First-principles data

InScGaB2N5 (Cm)
functional: GW (G₀W₀@r²SCAN)
theoretical minimum direct energy gap: 2.676 eV

SnHg2ZnTe4 (R3m)
functional: r²SCAN+D3(BJ)
theoretical minimum direct energy gap: 0.611 eV

Te2Se (R3m), P = 1.5 GPa
functional: MN15
theoretical minimum direct energy gap: 1.802 eV

Ca3Al2Te6 (R3), (0001) in-plane biaxial strain of -3%, no out-of-plane cell relaxation
functional: DD-RSH-CAM
theoretical minimum direct energy gap: 2.124 eV

SiSe2 (silicon(IV) selenide) (I-42d), (001) in-plane biaxial strain of +3.6%, no out-of-plane cell relaxation
functional: GGA-PBEsol
theoretical minimum direct energy gap: 2.487 eV

SrCu2O2 (I4_1/amd), ε = +1.6% along [110], all other strain components zero
functional: r²SCAN
theoretical minimum direct energy gap: 2.106 eV
experimental value: unstrained SrCu2O2 (I41/amd): band gap = 3.3 eV

SnSiO4 (Cmmm)
functional: GGA-PBEsol
theoretical minimum direct energy gap: 2.111 eV

KBa2SbO5 (Immm)
functional: revPBE0
theoretical minimum direct energy gap: 5.049 eV

MgZn4Se5 (R3m)
functional: mBJ
theoretical minimum direct energy gap: 2.881 eV

HfTi2SnC4 (P3m1)
functional: HSE
theoretical minimum direct energy gap: 1.534 eV

LiYAuIn (F-43m), in the LiYAuAl lattice
functional: GGA-PBEsol
theoretical minimum direct energy gap: 1.198 eV

Ge5SSe2Te2 (I4mm)
functional: CAM-B3LYP+SOC
theoretical minimum direct energy gap: 2.891 eV

Sr2ZnO3 (Pnma), ε_biax = +1% in the (100) plane
functional: HSE
theoretical minimum direct energy gap: 4.219 eV

LuTl2InCl6 (R3)
functional: HSE
theoretical minimum direct energy gap: 4.454 eV
hole conductivity effective mass (directional harmonic mean): 1.014 m0
Hill shear modulus: 3.94 GPa
E_Hill: 10.85 GPa
C11: 24.26 GPa
C12: 17.61 GPa

Al5As3Bi2 (R3m), on the lattice of Al5As3Sb2
functional: PBE0
theoretical minimum direct energy gap: 1.332 eV

Sc2InAlN4 (R-3m)
functional: optB86b-vdW
theoretical minimum direct energy gap: 2.100 eV

BaAgSi2P3 (P21/m), on the lattice of BaCuSi2P3
functional: HSE
theoretical minimum direct energy gap: 2.260 eV

ilmenite-type MgGeO3 (R-3), -3% biaxial strain in the (10-10) plane
functional: ωB97X
theoretical minimum direct energy gap: 11.51 eV
experimental value: unstrained MgGeO3 (Pbca): optical gap = 5.68 eV (polycrystal, 295 K, diffuse reflectance)

PdO2 (palladium(IV) oxide) (P6_3mc), ε_biax = +1.5% in the (0001) plane
functional: M06-SX
theoretical minimum direct energy gap: 3.334 eV

Zn2SiO4 (zinc orthosilicate) (Pbam)
functional: GGA-PBEsol
theoretical minimum direct energy gap: 2.351 eV
experimental value: Zn2SiO4 (willemite, R-3): band gap = 5.4 eV

ZnGeN2 (zinc germanium dinitride) (R-3m), in the ZnSiN2 lattice
functional: GGA-PBEsol
theoretical minimum direct energy gap: 1.481 eV
experimental value: unstrained ZnGeN2 (Pna21): band gap = 3.4 eV (direct)

YInS2 (R3m)
functional: HSE
theoretical minimum direct energy gap: 2.637 eV

YNbO4 (yttrium orthoniobate) (I4_1/amd), shear strain of +4.5% between the [100] and [001] directions
functional: GGA-PBEsol
theoretical minimum direct energy gap: 4.084 eV
experimental value: unstrained YNbO4 (monoclinic fergusonite, C2/c): band gap = 4.55 eV (powder, UV-vis diffuse reflectance)

zinc blende SiGe (F-43m), P = 1.5 GPa
functional: PBE0-1/3
theoretical minimum direct energy gap: 4.038 eV